DFT results

Q: What does DFT-PBEsol give for ZrGe (Cmcm, No. 63) (remark: without LO-TO splitting)?
A: The maximum zone-center phonon frequency (no LO-TO splitting) is 254 cm-1.

Q: What does AM05 give for ZnSnP₂ (R3m, No. 160) (remark: doubtful: it includes the strain energy of another functional's geometry)?
A: The ΔEf is -0.13 eV atom⁻¹.
In experiments on ZnSnP2 (I-42d), the formation enthalpy is -86.6 kJ/mol.

Task: estimate the DFT (r2SCAN) result for Ta3TiMo2 (P4/mmm).
Answer: D_calc 12.77 g/cm³, average nearest-neighbor distance 2.771 angstrom, unit-cell edge length a 3.228 angstrom, cell parameter along the c axis 9.771 angstrom and mean distance d_avg of the 8 nearest atoms from the Ti site 2.870 angstrom

Task: estimate the MACE-MPA-0 (machine-learned potential) result for chalcopyrite AgGaS₂.
Answer: mean atomic volume 22.2 Å³ per atom
As measured, it has a volume of 21.30 Å³/atom (diffraction).